DFT results

Q: What does r2SCAN give for MgCd2S3 (space group #164)?
A: The volume is 19.4 Å³/atom.

Task: estimate the vdW-DF2 result for Ba3HfZrTiO9 (space group #156) (-1% biaxial strain parallel to (0001)).
Answer: volume 14.7 Å³/atom

Task: estimate the r2SCAN result for K2MgSnSe4 (space group #82).
Answer: volume 31.8 Å³/atom

Task: estimate the PET-MAD-S 1.6 (machine-learned potential) result for MgAs2 (space group #98) (at p = 4 GPa).
Answer: volume 22.4 Å³/atom

Task: estimate the rVV10 result for Sn2Ge2Se3Te (space group #6).
Answer: volume 28.5 Å³/atom

Q: What does optPBE-vdW give for Cs2Ca2PAs (space group #99)?
A: The volume is 36.2 Å³/atom.

Q: What does PET-OMAD-S (machine-learned potential) give for B5P4Sb (space group Imm2)?
A: The volume is 12.6 Å³/atom.

Task: estimate the PBEsol result for Mo3WO12 (space group P4).
Answer: volume 13.5 Å³/atom

Task: estimate the SOGGA11 result for Ti3Ni2Ga (space group P4/mmm).
Answer: volume 15.2 Å³/atom

Task: estimate the r2SCAN result for ordered BaS0.5Se0.5 (space group #166).
Answer: volume 34.8 Å³/atom

Q: What does LDA give for Sc2Ti2O7 (space group C2/m)?
A: The volume is 12.6 Å³/atom.

Q: What does r2SCAN+rVV10+SOC give for Mg2Zr2Cd (space group #139)?
A: The volume is 21.7 Å³/atom.

Q: What does HSE06 give for HfNi2Si2 (space group #139)?
A: The volume is 13.4 Å³/atom.

Q: What does MACE-MPA-0 (machine-learned potential) give for epsilon-dititanium nitride (space group #136)?
A: The volume is 12.3 Å³/atom.
Experiment gives Ti2N (P42/mnm) a volume of 12.37 Å³/atom (diffraction).

Task: estimate the PBEsol result for InGa3AsBi3 (space group #38).
Answer: volume 30.8 Å³/atom

Task: estimate the r2SCAN+rVV10 result for Al7P2Bi3Sb2 (space group R3m).
Answer: volume 27.7 Å³/atom

Task: estimate the OFR2 result for NdNi4Ag (space group #216).
Answer: volume 14.0 Å³/atom

Task: estimate the SCAN result for L10 FePt (space group P4/mmm) (at 3 GPa).
Answer: volume 13.3 Å³/atom
In the lab, FePt (P4/mmm) at ambient pressure shows a volume of 13.70 Å³/atom (diffraction).

Task: estimate the MACE-MPA-0 (machine-learned potential) result for Zn2SiO4 (space group I-42d).
Answer: volume 11.9 Å³/atom
Experimentally, Zn2SiO4 (R-3) has a volume of 12.46 Å³/atom (diffraction).

Task: estimate the r2SCAN result for Ca2Ge2PAs3 (space group C2).
Answer: volume 25.0 Å³/atom

Q: What does r2SCAN+D3(BJ) give for CdAlPSe (space group #160)?
A: The volume is 23.6 Å³/atom.

Task: estimate the MACE-MPA-0 (machine-learned potential) result for SrPbO3 (space group I4/mcm).
Answer: volume 15.3 Å³/atom
Experimentally, SrPbO3 (Pnma) has a volume of 14.54 Å³/atom (diffraction).

Task: estimate the OFR2 result for TiPdGe (space group #187).
Answer: volume 15.1 Å³/atom
As measured, TiPdGe (P-62m) has a volume of 15.52 Å³/atom (293 K, diffraction).

Q: What does PET-MAD-S 1.6 (machine-learned potential) give for InSn2 (space group #58)?
A: The volume is 30.1 Å³/atom.

Task: estimate the r2SCAN+rVV10 result for WZrTe4 (space group R3m).
Answer: volume 28.0 Å³/atom

Task: estimate the PET-MAD-S 1.6 (machine-learned potential) result for Rb2AcYTe2S2 (space group #10).
Answer: volume 35.6 Å³/atom

Q: What does rev-vdW-DF2 give for Rb4Li2BiSb (space group #38) (uniaxially strained by -3% along [001])?
A: The volume is 40.7 Å³/atom.

Task: estimate the PET-OMAD-S (machine-learned potential) result for Ga3AlB3N7 (space group #160) (at p = 8 GPa).
Answer: volume 8.6 Å³/atom

Q: What does r2SCAN give for InGa3NP2As (space group #25) (+1.5% biaxial strain parallel to (001))?
A: The volume is 19.8 Å³/atom.

Task: estimate the HSE06 result for Y3As2Bi (space group #164).
Answer: volume 26.6 Å³/atom

Task: estimate the HSE06+D3(BJ) result for PtTa2S4Se2 (space group #12).
Answer: volume 18.9 Å³/atom

Q: What does PET-OMat-S (machine-learned potential) give for LaAuSn (space group #186) (-1% biaxial strain parallel to (0001))?
A: The volume is 26.3 Å³/atom.